DFT results

Q: What does HSE06 give for Ba3PtSe2 [Immm]?
A: The electronic permittivity is 5.78, the refractive index is 2.40, the birefringence is 0.024, the reflectance below the gap is 0.170 and the electronic polarisability is 30.5 Å³ per formula unit.

Q: What does HSE06 give for BaCr(AsO₄)₂ [C2/m, No. 12]?
A: The electronic permittivity is 3.72, the refractive index is 1.93, the birefringence is 0.218, the reflectance below the gap is 0.101 and the electronic polarisability is 19.3 Å³ per formula unit.

Q: What does r2SCAN and r2SCAN+rVV10 give for SrBiS2F [P4/nmm] (remark: has imaginary modes)?
A: The electronic permittivity is 10.5, the refractive index is 3.24, the birefringence is 1.431, the reflectance below the gap is 0.279, the electronic polarisability is 20.5 Å³ per formula unit and the highest polar longitudinal frequency is 389 cm-1.

Q: What does r2SCAN and r2SCAN+rVV10 give for Ba2SnS4 [Ama2]?
A: The electronic permittivity is 4.71, the ionic permittivity is 5.77, the refractive index is 2.17, the birefringence is 0.086, the reflectance below the gap is 0.136 and the electronic polarisability is 27.7 Å³ per formula unit.

Q: What does HSE06 give for Hg(OH)F (mercury(II) hydroxide fluoride) [P2₁2₁2₁, No. 19]?
A: The electronic permittivity is 3.12, the refractive index is 1.77, the birefringence is 0.169, the reflectance below the gap is 0.077 and the electronic polarisability is 5.04 Å³ per formula unit.

Q: What does r2SCAN give for Cu4In3AlSe8 [P1]?
A: The electronic permittivity is 10.1, the ionic permittivity is 2.69, the refractive index is 3.17, the birefringence is 0.009, the reflectance below the gap is 0.271 and the electronic polarisability is 68.3 Å³ per formula unit.

Task: estimate the r2SCAN+U and HSE06 result for SrMgCo(PO4)2 [P-1].
Answer: electronic permittivity 2.81, ionic permittivity 5.74, refractive index 1.68, birefringence 0.035, reflectance below the gap 0.064 and electronic polarisability 13.8 Å³ per formula unit

Q: What does r2SCAN and HSE06 give for Li₃CeSb₂ [P3̄m1, No. 164]?
A: The electronic permittivity is 12.4, the ionic permittivity is 12.1, the refractive index is 3.53, the birefringence is 0.032, the reflectance below the gap is 0.312 and the electronic polarisability is 25.9 Å³ per formula unit.

Q: What does r2SCAN and r2SCAN+rVV10 give for AgBiP₂S₆ [P1̄, No. 2]?
A: The electronic permittivity is 7.57, the ionic permittivity is 16.9, the refractive index is 2.75, the birefringence is 0.372, the reflectance below the gap is 0.218 and the electronic polarisability is 35.9 Å³ per formula unit.

Task: estimate the HSE06 result for Ba₃MoO₆ [P2₁/c, No. 14].
Answer: electronic permittivity 4.20, refractive index 2.05, birefringence 0.022, reflectance below the gap 0.118 and electronic polarisability 20.8 Å³ per formula unit

Task: estimate the r2SCAN result for MgInAlF₆ [P312, No. 149].
Answer: electronic permittivity 2.33, ionic permittivity 10.0, refractive index 1.53, birefringence 0.001, reflectance below the gap 0.043 and electronic polarisability 9.96 Å³ per formula unit

Q: What does HSE06 give for IrSbS₄ [C2/m, No. 12]?
A: The electronic permittivity is 9.11, the refractive index is 3.02, the birefringence is 1.005, the reflectance below the gap is 0.252 and the electronic polarisability is 21.8 Å³ per formula unit.

Task: estimate the r2SCAN+U and HSE06 result for Ba₂HfMoO₆ [I4/mmm, No. 139].
Answer: electronic permittivity 4.93, ionic permittivity 24.5, refractive index 2.22, birefringence 0.010, reflectance below the gap 0.143 and electronic polarisability 19.1 Å³ per formula unit

Q: What does r2SCAN give for InTa₇O₁₉ [P6̄c2, No. 188]?
A: The electronic permittivity is 5.21, the ionic permittivity is 43.8, the refractive index is 2.28, the birefringence is 0.025, the reflectance below the gap is 0.153 and the electronic polarisability is 46.3 Å³ per formula unit.

Task: estimate the HSE06 result for Sb2O2(SO4) [P21212].
Answer: electronic permittivity 3.48, refractive index 1.87, birefringence 0.133, reflectance below the gap 0.091 and electronic polarisability 14.5 Å³ per formula unit

Q: What does HSE06 give for Cs2YbCl4 [I4/mmm]?
A: The electronic permittivity is 2.59, the refractive index is 1.61, the birefringence is 0.011, the reflectance below the gap is 0.054 and the electronic polarisability is 20.1 Å³ per formula unit.

Task: estimate the HSE06 result for In₂CrF₆ [P1̄, No. 2].
Answer: electronic permittivity 2.80, refractive index 1.67, birefringence 0.186, reflectance below the gap 0.064 and electronic polarisability 12.3 Å³ per formula unit

Q: What does r2SCAN and HSE06 give for Eu₂MgH₆ [P3̄m1, No. 164] (remark: has imaginary modes)?
A: The electronic permittivity is 5.51, the refractive index is 2.35, the birefringence is 0.080, the reflectance below the gap is 0.162, the electronic polarisability is 14.6 Å³ per formula unit and the highest polar longitudinal frequency is 1258 cm-1.

Measurements on K2PtCl4 (P4/mmm) find a refractive index of 1.683 (at 589 nm, in the basal plane).
Q: What does HSE06 give for K₂PtCl₄ (potassium chloroplatinite) [P4/mmm, No. 123]?
A: The electronic permittivity is 2.67, the refractive index is 1.63, the birefringence is 0.120, the reflectance below the gap is 0.058 and the electronic polarisability is 16.7 Å³ per formula unit.

Q: What does r2SCAN give for RuAsP [Pmn2₁, No. 31]?
A: The electronic permittivity is 18.7, the ionic permittivity is 11.4, the refractive index is 4.32, the birefringence is 0.542, the reflectance below the gap is 0.390 and the electronic polarisability is 9.61 Å³ per formula unit.

Measurements on TeO2 (P41212) find an electronic permittivity of 5.38 (alpha, tetragonal paratellurite, single crystal, along c, 300 K, FT-IR reflectance), a refractive index of 2.35 and a size of the birefringence of 0.16 (paratellurite, single crystal, at 589 nm).
Task: estimate the HSE06 result for alpha-TeO2 [P41212].
Answer: electronic permittivity 4.73, refractive index 2.17, birefringence 0.129, reflectance below the gap 0.137 and electronic polarisability 5.98 Å³ per formula unit

Task: estimate the r2SCAN and r2SCAN+rVV10 result for RbNdSe2 [R-3m].
Answer: electronic permittivity 5.04, ionic permittivity 7.09, refractive index 2.25, birefringence 0.300, reflectance below the gap 0.147 and electronic polarisability 17.7 Å³ per formula unit

Q: What does HSE06 give for ReTe₂ (rhenium ditelluride) [P1̄, No. 2]?
A: The electronic permittivity is 13.0, the refractive index is 3.61, the birefringence is 1.221, the reflectance below the gap is 0.321 and the electronic polarisability is 14.9 Å³ per formula unit.

Task: estimate the HSE06 result for K₂HAsO₄·6H₂O [Cc, No. 9].
Answer: electronic permittivity 2.13, refractive index 1.46, birefringence 0.015, reflectance below the gap 0.035 and electronic polarisability 17.6 Å³ per formula unit